## BiNbSc (I4/mmm)
r2SCAN results
mass per unit volume: 8.598 g/cm3
mean nearest-neighbour distance: 2.959 Å
lattice constant a: 4.172 Å
c-axis length: 15.39 Å
mean distance d_avg of the 12 nearest atoms from the Nb site: 3.074 Å

## Si₄V (Im3̄m)
r2SCAN results
mass per unit volume: 3.422 g/cm3
mean nearest-neighbour distance: 2.343 Å
lattice constant a: 5.411 Å
mean distance d_avg of the 2 nearest atoms from the Si site: 2.343 Å

## Au₃Ta (Fm3̄m)
r2SCAN results
mass per unit volume: 18.54 g/cm3
mean nearest-neighbour distance: 2.821 Å
lattice constant a: 6.515 Å
mean distance d_avg of the 8 nearest atoms from the Au site: 2.821 Å

## Cd₆OTe₅ (P3m1)
HSE06 results
mass per unit volume: 5.727 g/cm3
mean nearest-neighbour distance: 2.677 Å
lattice constant a: 4.521 Å
c-axis length: 21.76 Å
mean distance d_avg of the 4 nearest atoms from the O site: 2.504 Å

## As2S3 (P21/m)
r2SCAN+D3(BJ) results
mass per unit volume: 3.707 g/cm3
mean nearest-neighbour distance: 2.327 Å
lattice constant a: 7.626 Å
unit-cell parameter b: 3.606 Å
c-axis length: 8.015 Å
conventional unit cell angle β: 90.06 degrees
expt.: As2S3 (orpiment, P21/c): density 3.43 g/cm³ (298 K)

## ε-FeSi (P213), +3% uniaxial strain along [110]
HSE06 results
mass per unit volume: 6.505 g/cm3
mean nearest-neighbour distance: 2.251 Å
shortest Fe–neighbor distance in the first coordination shell: 2.233 Å
longest Fe bond length in the first coordination shell: 2.744 Å
mean transverse normal strain: -0.581 %
expt.: unstrained FeSi (P213): density 6.16 g/cm³ (X-ray)

## Mg2HfGeO6 (R3), R3 order with 54% unlike pairs
HSE06 results
mass per unit volume: 6.323 g/cm3
mean nearest-neighbour distance: 1.937 Å
lattice constant a: 5.121 Å
c-axis length: 27.45 Å

## Fe2Pd5 (Immm)
PBEsol results
mass per unit volume: 11.01 g/cm3
mean nearest-neighbour distance: 2.664 Å
lattice constant a: 2.714 Å
unit-cell parameter b: 3.725 Å
c-axis length: 19.21 Å
mean distance d_avg of the 12 nearest atoms from the Pd site: 2.703 Å

## Mg3Cd4Se7 (R3m)
r2SCAN results
mass per unit volume: 4.595 g/cm3
mean nearest-neighbour distance: 2.610 Å
lattice constant a: 4.282 Å
c-axis length: 73.42 Å
mean distance d_avg of the 4 nearest atoms from the Cd site: 2.645 Å

## F₆H₈P₂Ti (P3̄m1)
HSE06+D3 results
mass per unit volume: 2.068 g/cm3
mean nearest-neighbour distance: 1.591 Å
lattice constant a: 6.394 Å
c-axis length: 5.258 Å
mean distance d_avg of the 4 nearest atoms from the P site: 1.391 Å

## Fe₂Lu₂O₃Se₂ (I4/mmm)
PBEsol results
mass per unit volume: 8.439 g/cm3
mean nearest-neighbour distance: 2.192 Å
lattice constant a: 3.798 Å
c-axis length: 18.21 Å
mean distance d_avg of the 4 nearest atoms from the Lu site: 2.185 Å

## Co₆TaTi (Fm3̄m)
r2SCAN results
mass per unit volume: 10.59 g/cm3
mean nearest-neighbour distance: 2.527 Å
lattice constant a: 7.149 Å
mean distance d_avg of the 12 nearest atoms from the Ta site: 2.527 Å

## ordered Cd₀.₇₅Hg₀.₂₅Se (Pmm2)
HSE06 results
mass per unit volume: 6.079 g/cm3
mean nearest-neighbour distance: 2.663 Å
lattice constant a: 4.355 Å
unit-cell parameter b: 8.703 Å
c-axis length: 6.153 Å
mean distance d_avg of the 4 nearest atoms from the Se site: 2.665 Å

## CN2OSe2 (P212121)
rev-vdW-DF2 results
mass per unit volume: 3.261 g/cm3
mean nearest-neighbour distance: 1.548 Å
lattice constant a: 4.398 Å
mean distance d_avg of the 2 nearest atoms from the Se site: 1.780 Å

## LiO₆Pb₂Ti (I4/m)
r2SCAN results
mass per unit volume: 7.928 g/cm3
mean nearest-neighbour distance: 2.004 Å
lattice constant a: 5.641 Å
c-axis length: 7.441 Å
mean distance d_avg of the 6 nearest atoms from the Ti site: 1.958 Å

## Ga₇Ge₅ (Cm)
r2SCAN results
mass per unit volume: 6.407 g/cm3
mean nearest-neighbour distance: 2.637 Å
lattice constant a: 5.624 Å
unit-cell parameter b: 5.274 Å
c-axis length: 15.08 Å
conventional unit cell angle β: 99.48 degrees

## AgCu₈ (R3̄)
r2SCAN results
mass per unit volume: 9.345 g/cm3
mean nearest-neighbour distance: 2.534 Å
lattice constant a: 4.483 Å
c-axis length: 18.88 Å
min. NN distance for Ag: 2.588 Å

## Be₂Mg₂S₇Zn₃ (Cm)
r2SCAN results
mass per unit volume: 3.078 g/cm3
mean nearest-neighbour distance: 2.228 Å
lattice constant a: 26.80 Å
unit-cell parameter b: 3.734 Å
c-axis length: 5.362 Å
conventional unit cell angle β: 101.5 degrees

## Se₄TaTi (C2/m)
r2SCAN+rVV10 results
mass per unit volume: 6.787 g/cm3
mean nearest-neighbour distance: 2.567 Å
lattice constant a: 13.81 Å
unit-cell parameter b: 3.520 Å
c-axis length: 6.110 Å
conventional unit cell angle β: 116.2 degrees

## Lu₃S₄ (I4̄3d)
PBEsol results
mass per unit volume: 8.383 g/cm3
mean nearest-neighbour distance: 2.673 Å
lattice constant a: 8.029 Å
mean distance d_avg of the 8 nearest atoms from the Lu site: 2.782 Å

## Cu₂Pd₆Zn (Fmmm)
r2SCAN results
mass per unit volume: 10.99 g/cm3
mean nearest-neighbour distance: 2.589 Å
lattice constant a: 3.938 Å
unit-cell parameter b: 10.79 Å
c-axis length: 11.82 Å
mean distance d_avg of the 12 nearest atoms from the Pd site: 2.729 Å

## InB2 (P6/mmm)
PBEsol results
mass per unit volume: 6.553 g/cm3
mean nearest-neighbour distance: 2.112 Å
lattice constant a: 3.129 Å
c-axis length: 4.077 Å
mean distance d_avg of the 12 nearest atoms from the In site: 2.724 Å

## Ag2Sn3 (P63/mmc)
PBEsol results
mass per unit volume: 7.969 g/cm3
mean nearest-neighbour distance: 2.822 Å
lattice constant a: 4.525 Å
c-axis length: 13.44 Å
d_avg (Sn site to first-shell neighbours): 2.981 Å

## H₄Si (C2/c), at p = 4 GPa
HSE06+D3 results
mass per unit volume: 1.169 g/cm3
mean nearest-neighbour distance: 1.473 Å
shortest H–neighbor distance in the first coordination shell: 1.473 Å
longest H bond length in the first coordination shell: 1.475 Å

## Mn₆STe₅ (R32)
PBEsol results
remark: not the ground state
mass per unit volume: 7.071 g/cm3
mean nearest-neighbour distance: 2.573 Å
lattice constant a: 6.926 Å
c-axis length: 16.95 Å
mean distance d_avg of the 8 nearest atoms from the Mn site: 2.745 Å

## Ge₂Ni₇V (I4/mmm)
PBEsol results
mass per unit volume: 8.297 g/cm3
mean nearest-neighbour distance: 2.386 Å
lattice constant a: 3.534 Å
c-axis length: 19.46 Å
d_avg (Ni site to first-shell neighbours): 2.455 Å

## Br₂Cl₄CsIrRb (I4̄m2)
PBEsol results
mass per unit volume: 4.534 g/cm3
mean nearest-neighbour distance: 2.631 Å
lattice constant a: 7.289 Å
c-axis length: 9.821 Å
mean distance d_avg of the 6 nearest atoms from the Ir site: 2.369 Å

## Pb6SiGeO2 (P4/mmm)
PBEsol results
mass per unit volume: 9.562 g/cm3
mean nearest-neighbour distance: 2.665 Å
lattice constant a: 4.924 Å
c-axis length: 9.857 Å
mean distance d_avg of the 2 nearest atoms from the Pb site: 2.463 Å

## AsP₂Se₆Tl (P2₁)
PBEsol results
mass per unit volume: 5.266 g/cm3
mean nearest-neighbour distance: 2.332 Å
lattice constant a: 6.689 Å
unit-cell parameter b: 7.914 Å
c-axis length: 9.711 Å
conventional unit cell angle β: 90.06 degrees

## La₂O₆PtZn (R3̄)
PBEsol results
mass per unit volume: 8.543 g/cm3
mean nearest-neighbour distance: 2.089 Å
lattice constant a: 5.701 Å
c-axis length: 13.14 Å
min. NN distance for Pt: 2.014 Å

## ScHf2VC4 (P2/m)
r2SCAN results
mass per unit volume: 9.028 g/cm3
mean nearest-neighbour distance: 2.219 Å
lattice constant a: 5.491 Å
unit-cell parameter b: 3.201 Å
c-axis length: 5.548 Å
conventional unit cell angle β: 109.2 degrees

## NbRh (P4/mmm)
PBEsol results
mass per unit volume: 10.59 g/cm3
mean nearest-neighbour distance: 2.770 Å
lattice constant a: 2.833 Å
c-axis length: 3.827 Å
mean distance d_avg of the 12 nearest atoms from the Nb site: 2.791 Å
expt.: a = 2.842, c = 3.809 Å (diffraction)